compound & space group & case & measured & functional & result \\
\hline
tetragonal perovskite NO$_2$SrTa & - & - & optical gap 2.1 eV (perovskite, powder, from absorption onset wavelength, diffuse reflectance), band gap 2.1 eV (tetragonal perovskite, powder, diffuse reflectance) & hybrid DFT (HSE06) & theoretical minimum direct band gap 2.05 eV; theoretical band gap including spin-orbit coupling 1.93 eV \\
FeAl15Sn8O32 & P1 & - & - & hybrid DFT (HSE06) & theoretical VBM–CBM gap 3.47 eV \\
OSZn$_2$ & I-42d, no. 122 & neutral Zn monovacancy & - & DFT (r2SCAN) & vacancy-induced Δμ$_{tot}$ 0.00 Bohr magnetons \\
lanthanum nickel boride La$_2$Ni$_{21}$B$_6$ & Fm-3m, no. 225 & (1 0 0)-oriented surface & - & DFT (r2SCAN) & work function Φ 2.97 eV \\
YCuS2 & P3m1 & - & - & hybrid DFT (HSE06) & theoretical minimum direct band gap 3.04 eV; theoretical band gap including spin-orbit coupling 2.34 eV \\
Cd$_3$Hg$_8$RhS$_4$Te$_8$ & Cm, no. 8 & - & - & r2SCAN+rVV10 & highest magnetic moment on any atom 0.45 Bohr magnetons; magnetization 0.00 T; energy by which FM order is favored over the best competing order -7 meV per magnetic atom \\
hexagonal delafossite CuO$_2$Y & - & - & - & hybrid DFT (HSE06) & total magnetic moment per atom 0.00 μB per atom \\
yttrium copper antimonide Y$_3$Cu$_3$Sb$_4$ & I-43d, no. 220 & - & - & r2SCAN+rVV10 & density 7.23 g/cm^3; energy relative to competing phases 3 meV atom⁻¹; cohesive energy 4.49 eV per atom \\
Hf-Zn-Al compound HfZn$_2$Al & P4/mmm, no. 123 & - & - & DFT-PBEsol & density 8.80 g/cm^3; energy relative to competing phases -14 meV atom⁻¹; electronic DOS g(E$_F$) 0.29 per eV per atom \\
potassium lanthanum chromium oxide KLaCr$_2$O$_8$ & P2$_1$/c, no. 14 & - & - & r2SCAN+U & total magnetic moment per atom 0.00 μB per atom \\
strontium titanium oxide Sr$_3$Ti$_2$O$_6$ & I4/mmm, no. 139 & - & - & r2SCAN+rVV10 & density 4.97 g/cm^3; energy relative to competing phases 50 meV atom⁻¹; cohesive energy 6.20 eV per atom; electronic DOS g(E$_F$) 0.27 per eV per atom \\
CuAu-type In$_{0.5}$Ga$_{0.5}$As & - & - & In0.5Ga0.5As (alloy, F-43m): band gap 0.72 eV (polycrystal, 300 K, direct, n = 5e16 to 2.5e18 cm-3, photoconductivity) & DD-r2SCANH with spin-orbit coupling & theoretical VBM–CBM gap 0.60 eV \\
SnSiO4 & Cmcm & - & - & DFT (r2SCAN) & total magnetic moment per atom 0.00 μB per atom \\
thallium magnesium telluride Tl$_2$MgTe$_2$ & Ibam, no. 72 & (1 1 0)-oriented surface & - & DFT (r2SCAN) & surface energy 0.21 J/m2 \\
TaB & Cmcm & (010) surface & - & DFT (r2SCAN) & r2SCAN-calculated energy of nondissociative adsorption of CH$_4$ -0.11 eV \\
strontium lead vanadium oxide Sr$_3$PbV$_{12}$O$_{32}$ & C2/m, no. 12 & - & - & r2SCAN+U & density 3.90 g/cm^3; energy relative to competing phases 11 meV atom⁻¹ \\
barium lanthanum oxide Ba$_3$La$_4$O$_9$ & R3, no. 146 & - & - & hybrid DFT (HSE06) & ΔH$_f$ -3.12 eV per atom \\
GeAs4Se7 & P-3m1 & Zr on As's site & - & r2SCAN+rVV10, against HSE06's band edges & depth of the defect's deepest level from the nearer band edge 0.31 eV; ionisation energy ΔE$_D$ of the zirconium donor 0.31 eV; acceptor level above the VBM 0.43 eV \\
β-NaFeO2-type GeN$_2$Zn & - & - & band gap 3.4 eV (vapor-liquid-solid grown, photoluminescence) & hybrid DFT (HSE06) & theoretical VBM–CBM gap 3.25 eV \\
Ni$_8$PSi$_2$ & C2/m, no. 12 & (1 1 2)-oriented surface, no spin & - & DFT (r2SCAN) & surface energy 2.08 J/m2 \\
La-Ir-Cu compound La$_2$IrCu$_3$ & Pmmn, no. 59 & - & - & RPBE & *OH adsorption energy ΔE from RPBE -1.26 eV \\
ZrFe3 & P63/mmc & - & - & r2SCAN+rVV10 & density 7.59 g/cm^3; energy relative to competing phases 25 meV atom⁻¹; cohesive energy 5.32 eV per atom; electronic DOS g(E$_F$) 0.48 per eV per atom \\
Ca$_8$Mo$_{15}$O$_{32}$Se & P1, no. 1 & - & - & r2SCAN+U & ΔH$_f$ -2.28 eV per atom \\
tantalum nickel germanide TaNiGe & Pnma, no. 62 & - & - & DFT (r2SCAN) & rigidity modulus 84 GPa; Young's modulus (Y) 223 GPa \\
Co-Be compound CoBe$_3$ & I4/mmm, no. 139 & - & - & DFT (r2SCAN) & density 4.29 g/cm^3; energy relative to competing phases -42 meV atom⁻¹; cohesive energy 4.25 eV per atom; electronic DOS g(E$_F$) 0.10 per eV per atom \\
strontium hafnium antimonide SrHfSb$_2$ & R-3m, no. 166 & - & - & r2SCAN+rVV10 & mean E$_{vac}$ for a set of vacancies 2.51 eV \\
CsAs3O8 & C2/c & - & - & r2SCAN+rVV10 for the defects, against the other code's G0W0 band edges & p-type doping limit above the G0W0 VBM 2.15 eV \\
zirconium ruthenium silicide ZrRuSi & P-62m, no. 189 & - & - & DFT-PBEsol & bulk modulus B 207 GPa \\
calcium titanium oxide CaTi$_2$O$_5$ & Pmmn, no. 59 & - & - & hybrid DFT (HSE06) & theoretical minimum direct band gap 4.83 eV \\
CdN$_2$Si & Pna2$_1$, no. 33 & (1 0 0)-oriented surface & - & DFT (r2SCAN) & electron affinity χ from a semilocal functional 3.53 eV; ionisation energy I at the semilocal level 5.51 eV \\
Mn2Fe3Al4 & C2/m & - & - & DFT (r2SCAN) & ΔH$_f$ -0.17 eV per atom \\
O$_{24}$Pb$_7$SrTi$_4$Zr$_4$ & Fmm2, no. 42 & (1 1 0)-oriented surface & - & DFT (r2SCAN) & surface energy 1.18 J/m2 \\